DFT results

crystal & space group & system & method & volume [Å^3/atom] & observed \\
\hline
Fe2Pt3Ni3 & P4mm & - & GGA-PBEsol & 12.6 & - \\
ZrMoN$_2$ & P-6m2 & - & PET-OMat-S (machine-learned potential) & 10.9 & - \\
In$_2$AsSb & P3m1 & - & r²SCAN & 31.8 & - \\
Ti2MoIrSi4 & Pm & -3% biaxial strain in the (001) plane & PET-MAD-S 1.6 (machine-learned potential) & 14.0 & - \\
Na$_4$Cl$_3$Br & I4/mmm & (100) in-plane biaxial strain of -0.75% & MACE-MPA-0+D3(BJ) (machine-learned potential) & 22.5 & - \\
Al$_4$N$_3$As & Amm2 & - & GGA-PBE & 13.3 & - \\
YScAlN$_3$ & Amm2 & external pressure of 8 GPa & MACE-MPA-0 (machine-learned potential) & 11.6 & - \\
galena (PbS) & Fm-3m & +4.5% uniaxial strain along [110] & PET-OMAD-S (machine-learned potential) & 26.0 & unstrained PbS (Fm-3m): volume = 25.86 Å³/atom (120 K, diffraction) \\